Simulation summary

We ran GGA-PBE on the (010) surface of C54 TiGe2 [Fddd] (10.8 Å film) and found that its average nearest-neighbor distance is 2.626 Å, its height difference between the highest and lowest nuclei in the film is 9.905 Å and its minimum atomic pair distance r_min is 2.576 Å. When a (11-20)-oriented InGaPSb surface [R3m] (6.3 Å film) is calculated with GGA-PBEsol, the average nearest-neighbor distance is 2.502 Å, the height difference between the highest and lowest nuclei in the film is 5.169 Å and the minimum atomic pair distance r_min is 2.370 Å. We ran LDA on a (11-20)-oriented InAlO3 surface [R3m] (11.4 Å film) (remark: doubtful: it includes the strain energy of another functional's geometry) and found that its surface energy σ is 1.59 J/m^2. We ran GGA-PBE on chalcopyrite CuInS2 [I-42d] and found that its lattice parameter a is 5.584 Å and its c-axis lattice parameter is 11.23 Å. In experiments on it, a = 5.527, c = 11.149 Å (powder X-ray diffraction).